compound  space group  case  measured  theory  remark  result
Pd3Na2O4  Immm, orthorhombic  under uniaxial strain of +1% in the [001] direction  -  r²SCAN+D3(BJ)  -  energy relative to the unstrained cell 0.443 meV/atom; uniaxial stress, positive in tension 1.175 GPa
calcite CaCO3  R-3c, rhombohedral  +0.75% equibiaxial strain in (10-10)  -  DFT-PBEsol  -  energy relative to the unstrained cell 0.312 meV/atom; mean in-plane stress, positive in tension 0.820 GPa
TaRu4Ti3  Pmmm, orthorhombic  -  -  vdW-DF3-opt1  doubtful: it includes the strain energy of another functional's geometry  energy of formation -0.66 eV per atom
Zn2Cu2La  Fmmm, orthorhombic  -  -  TM  -  density of states within about 0.4 eV of the Fermi level 0.654 states/eV per atom
NaIO3  P63, hexagonal  -  -  DFT-r2SCAN  -  lowest optical phonon at the zone centre (negative if imaginary) 87.15 cm⁻¹; mean lattice thermal conductivity at 300 K 1.706 W/(m K); lattice thermal conductivity across the c axis at 300 K 1.758 W/(m K); mean lattice thermal conductivity at 300 K with a single isotope of each element 1.707 W/(m K)
NiRu3Hf2  R-3m, rhombohedral  -  -  PET-OMat-S (machine-learned potential)  -  lowest optical phonon at the zone centre (negative if imaginary) 26.03 cm⁻¹
Ti2ZrVGe2  P-4m2  -1.5% biaxial strain in the (001) plane  -  HSEsol  -  lowest optical phonon at the zone centre (negative if imaginary) 120.8 cm⁻¹
Ca2Au4ZnGaIn2  C222  -  -  DFT-PBEsol  -  energy of formation -0.49 eV per atom
Ag2NaRbSe2Te4  C2, monoclinic  -  -  DFT-HSE06  -  calculated band gap 0.68 eV
GaInScY  F-43m, cubic  -  -  DFT-PBEsol  -  bulk modulus 71 GPa
TaHf3CN3  Pm-3m, cubic  -  -  DFT-r2SCAN  -  density of states within about 0.2 eV of the Fermi level 0.294 states/eV per atom
MgCdO2  R-3m  +1.6% biaxial strain in the (0001) plane  -  DFT-HSE06  -  calculated smallest direct gap 3.326 eV
AlNb  Pnma, orthorhombic  -  -  rSCAN  -  density of states within about 0.4 eV of the Fermi level 0.523 states/eV per atom
8H-SiC  -  under 7.5 GPa  SiC (4H, P63mc) at ambient pressure: thermal conductivity 345 W/(m K) (single crystal, along c, 300 K, semi-insulating); SiC (6H, P63mc) at ambient pressure: thermal conductivity 490 W/(m K) (in the basal plane, 298 K); SiC (phase not stated) at ambient pressure: thermal conductivity 4.9 W/(cm K) (substrate)  PET-OMat-S (machine-learned potential)  -  mean lattice thermal conductivity at 300 K 391.9 W/(m K); lattice thermal conductivity across the c axis at 300 K 446.7 W/(m K); lattice thermal conductivity along the c axis at 300 K 282.5 W/(m K); mean lattice thermal conductivity at 300 K with a single isotope of each element 446.1 W/(m K)
Sc4HfTiIn6  I4/mmm  +2.25% biaxial strain in the (001) plane  -  PBEsol+DMFT  -  largest lasting moment of a d shell in the paramagnet 0.525 μB; largest instantaneous moment of a d shell 1.695 μB; mass enhancement of the quasiparticles 1.102
SrCaAl4O8  Pm  -  -  DFT-HSE06  -  energy of formation -3.13 eV per atom
gamma-MgH2  Pbcn  started as Pca21  -  DFT-r2SCAN  -  calculated smallest direct gap 4.426 eV
Co2MnY2  Immm, orthorhombic  -  -  TM  doubtful: it includes the strain energy of another functional's geometry  energy of formation -0.05 eV per atom
LaNi2  Fd-3m  on the lattice of LaRh2  -  DFT-HSE06  -  spin polarisation near the Fermi level 2.30 %; largest spin moment on one atom 0.659 μB
ScAcLi4Na2P4  C2/m, monoclinic  -  -  DFT-HSE06  -  energy of formation -0.94 eV per atom
epsilon-Mn4N  -  under 12 GPa  Mn4N (Pm-3m) at ambient pressure: volume 11.57 Å³/atom (diffraction)  mBEEF  -  volume 11.6 Å³ per atom
Cu3RhPt2  P4/mmm, tetragonal  -  -  DFT (LDA)  -  net moment 0.00 μB per atom
AlIn2Sc2N5  R3m, rhombohedral  -  -  PET-OMAD-S+D3(BJ) (machine-learned potential)  -  energy of formation -1.09 eV per atom
Hf3VC2N2  P4mm  -  -  SCAN  -  calculated band gap 0.00 eV